Computed values

At the HSE06+D3 level, ordered Sn<sub>0.5</sub>Ge<sub>0.5</sub>I<sub>2</sub> (space group No. 10) shows a calculated bandgap of 2.26 eV. At the r2SCAN meta-GGA level, PtO2 (space group Fd-3m) (temperature: 300) shows a largest eigenvalue of κ<sub>lat</sub> (r2SCAN, phonon BTE, T = 300 K) of 95.44 W/(m·K), a minimum over directions of the lattice thermal conductivity κ<sub>l</sub> at 300 K from r2SCAN Boltzmann transport of 95.44 W/(m·K), a lattice thermal conductivity anisotropy ratio κ<sub>max</sub>/κ<sub>min</sub> at 300 K (BTE, r2SCAN) of 1.00, a directionally averaged lattice thermal conductivity κ<sub>l</sub> at 300 K for a monoisotopic composition (Peierls–Boltzmann equation, r2SCAN) of 99.53 W/(m·K), a r2SCAN Boltzmann-equation mean phonon linewidth relative to frequency at 300 K of 0.2 % and a MFP below which phonons contribute 50% of κ<sub>lat</sub> at 300 K (r²SCAN, BTE) of 265.7 nm. At the a learned potential, on a structure that the potential relaxed and DFT didn't level, B3 F12 K2 Na1 (space group No. 19) shows a volume after relaxation with a machine-learning interatomic potential instead of DFT of 15.26 Å3/atom, a ΔE<sub>f</sub> with both energy and relaxation from an ML potential instead of DFT of -3.228 eV per atom and a machine-learned force field energy above the hull of competing phases (MLFF-optimised geometry, not optimised by DFT) of 32 meV atom⁻¹. At the a constant relaxation time in r2SCAN with spin-orbit coupling level, stannite-type Cu<sub>2</sub>ZnSnS<sub>4</sub> (temperature: 600) shows a thermopower of the undoped material at 600 K of -176 μV/K. According to r2SCAN meta-GGA, F10 Ge1 Hg3 Ti1 (space group No. 4) has a total magnetic moment per atom of 0.00 Bohr magnetons per atom. According to r2SCAN meta-GGA, Cl1 Sn1 Te1 Tl1 (space group No. 160) has a formation energy per atom of -0.67 eV per atom. At the HSE06 hybrid DFT level, Bi2 Mo1 O8 Ti1 (space group No. 5) shows a volume per atom of 13.1 Å3/atom. According to r2SCAN meta-GGA, In5 K1 S8 (space group No. 12) has a total magnetic moment per atom of 0.00 Bohr magnetons per atom. When BaBiBS4 (C2/m) is measured, the band gap is 2.34 eV (experimental value quoted from Geng et al.). At the HSE06 hybrid DFT level, BaBiBS4 (space group C2/m) shows a calculated bandgap of 2.78 eV. According to rev-vdW-DF2, Ga2IBr4Cl3 (space group P2) has a formation energy per atom of -0.75 eV per atom. According to r2SCAN meta-GGA, CsCd4P3 (space group P4/mmm) has a volume per atom of 26.4 Å3/atom. At the HSE06 hybrid DFT level, Li3AlGeO5 (space group C2/c) shows a calculated smallest valence-to-conduction band separation at the same k-point of 5.50 eV.